1. monoclinic KCuGaF₆ (potassium copper gallium fluoride) (No. 5): r2SCAN magnetic moment per atom 0.11 Bohr magnetons per atom
2. orthorhombic InNi₄ intermetallic (No. 71), FM state: mBEEF magnetic moment per atom 0.48 Bohr magnetons per atom
3. hexagonal UPtIn intermetallic (No. 189), +1.5% equibiaxial strain in (10-10): PBEsol magnetic moment per atom 0.73 Bohr magnetons per atom [observed: unstrained UPtIn (Fe2P type, P-62m): saturation moment per atom = 0.0833 μB (polycrystal, 4.2 K, spontaneous moment)]
4. MnReB8 (P2/m): HSE06 magnetic moment per atom 0.16 Bohr magnetons per atom
5. tetragonal YMnCuP₂ (yttrium manganese copper phosphide) (No. 119): vdW-DF (remark: not the ground state) magnetic moment per atom 0.36 Bohr magnetons per atom
6. rhombohedral NaHoO₂ (sodium holmium oxide) (No. 166): rVV10+U magnetic moment per atom 1.00 Bohr magnetons per atom
7. rhombohedral Ni₄Sn intermetallic (No. 166): r2SCAN magnetic moment per atom 0.43 Bohr magnetons per atom
8. orthorhombic MnCdOS (No. 59), +−+− spin arrangement: HSE06 magnetic moment per atom 0.00 Bohr magnetons per atom
9. tetragonal FeCuCa₂O₃Se (No. 129): PBEsol magnetic moment per atom 0.52 Bohr magnetons per atom
10. tetragonal ScIrFeB₂ (scandium iridium iron boride) (No. 119): HISS magnetic moment per atom 0.50 Bohr magnetons per atom
11. monoclinic ordered MnSi₀.₅Ge₀.₅ (No. 4): AM05 magnetic moment per atom 0.85 Bohr magnetons per atom [observed: MnSi0.5Ge0.5 (alloy, B20 cubic chiral, P213): saturation moment per atom = 0.5 μB (high-field magnetization)]
12. orthorhombic Fe₂Pd₃Pt₂Ni intermetallic (No. 38), uniaxial strain ε = -4.5% along [010]: PBEsol magnetic moment per atom 0.95 Bohr magnetons per atom